Q: What does r2SCAN give for V12W2SiGe [Fm-3]?
A: The average volume per atom is 13.6 Å3/atom.

Task: estimate the r2SCAN+rVV10 result for Al3B5N5P3 [P3m1].
Answer: average volume per atom 10.5 Å3/atom

Task: estimate the OFR2 result for GaAl3N2P2 [P3m1].
Answer: average volume per atom 15.3 Å3/atom

Q: What does LDA give for LaPb [I41/amd]?
A: The average volume per atom is 29.6 Å3/atom.

Task: estimate the PBEsol result for Ba6HfZr3O14 [Amm2].
Answer: average volume per atom 15.7 Å3/atom

Q: What does MACE-MPA-0 (machine-learned potential) give for Ag4SiCO6 [Pm]?
A: The average volume per atom is 13.3 Å3/atom.

Q: What does SevenNet-0 (machine-learned potential) give for Sr2MgTe3 [P-3m1] (ordered P-3m1 structure with 17% unlike-atom pairs)?
A: The average volume per atom is 34.1 Å3/atom.

Q: What does r2SCAN give for VMo3 [Fm-3m]?
A: The average volume per atom is 15.1 Å3/atom.

Task: estimate the PBEsol result for Ba4SiGe3 [Cm] (under uniaxial strain of -1.6% in the [010] direction).
Answer: average volume per atom 30.9 Å3/atom

Q: What does PET-MAD-S 1.6+D3(BJ) (machine-learned potential) give for Hg2PbTe3 [Cmc21]?
A: The average volume per atom is 38.1 Å3/atom.

Task: estimate the r2SCAN result for Ru3AlCo3 [R3m] (remark: not the ground state; doubtful).
Answer: average volume per atom 12.9 Å3/atom

Q: What does LDA give for 2H-WTe2 [P63/mmc] (at 2 GPa)?
A: The average volume per atom is 23.0 Å3/atom.

Q: What does PBEsol give for bromellite (BeO)?
A: The average volume per atom is 6.9 Å3/atom.
In experiments on it, the volume is 6.90 Å³/atom (diffraction).

Q: What does PET-MAD-S 1.6 (machine-learned potential) give for HfZnBi [I4/mmm]?
A: The average volume per atom is 22.3 Å3/atom.

Q: What does PBEsol give for Cr2Fe5Pd3 [P2/m] (remark: doubtful)?
A: The average volume per atom is 12.3 Å3/atom.

Q: What does rev-vdW-DF2 give for Te2Se [R3m]?
A: The average volume per atom is 30.6 Å3/atom.

Task: estimate the r2SCAN result for Ac2Lu4O8IBr [I4/mmm].
Answer: average volume per atom 18.9 Å3/atom

Q: What does PBEsol give for Ru4Si3Ge [R3]?
A: The average volume per atom is 13.2 Å3/atom.

Task: estimate the PET-MAD-S 1.6 (machine-learned potential) result for Ti8SnGeN4O2 [Imm2] (under biaxial strain of -2.4% in the (001) plane).
Answer: average volume per atom 11.3 Å3/atom

Task: estimate the rev-vdW-DF2 result for In4Ga2Se5S [P3m1] (at 6 GPa).
Answer: average volume per atom 24.0 Å3/atom

Task: estimate the PET-OMAD-S (machine-learned potential) result for Cu2ZnGeTe4 [I-4].
Answer: average volume per atom 26.8 Å3/atom

Q: What does TM give for RbIF [I4/mmm]?
A: The average volume per atom is 29.4 Å3/atom.

Task: estimate the PET-OMat-S (machine-learned potential) result for ScSbS [P4/nmm] (under uniaxial strain of +3% in the [001] direction).
Answer: average volume per atom 22.5 Å3/atom

Task: estimate the rVV10 result for C4H6AuF6N2P [Pa-3] (+1% uniaxial strain along [110]).
Answer: average volume per atom 11.5 Å3/atom
In the lab, unstrained C4H6AuF6N2P (Pa-3) shows a volume of 11.80 Å³/atom (90 K, diffraction).

Task: estimate the PBEsol result for Ni3B [I-42m].
Answer: average volume per atom 9.0 Å3/atom
Experiment gives Ni3B (Pnma) a volume of 9.48 Å³/atom (293 K, diffraction).

Q: What does PBEsol give for CaOsCoC2 [I-4m2]?
A: The average volume per atom is 12.8 Å3/atom.

Task: estimate the AM05 result for UAsTe [P4/nmm] (+1.5% biaxial strain in the (001) plane).
Answer: average volume per atom 23.9 Å3/atom
When unstrained UAsTe (P4/nmm) is measured, the volume is 25.36 Å³/atom (diffraction).

Task: estimate the rVV10 result for C4N5S3 [P-1] (under biaxial strain of -1% in the (100) plane).
Answer: average volume per atom 13.4 Å3/atom
Measurements on unstrained C4N5S3 (P-1) find a volume of 14.26 Å³/atom (293 K, diffraction).

Task: estimate the PBEsol result for GaAlP2 [Pmm2].
Answer: average volume per atom 20.3 Å3/atom

Task: estimate the r2SCAN result for NbIrCo2 [Amm2] (under uniaxial strain of -2% in the [010] direction).
Answer: average volume per atom 12.8 Å3/atom

Task: estimate the PBEsol result for V2TaMn3 [P4/mmm].
Answer: average volume per atom 12.3 Å3/atom

Task: estimate the PBEsol result for CuHg2GaS4 [Aem2].
Answer: average volume per atom 21.6 Å3/atom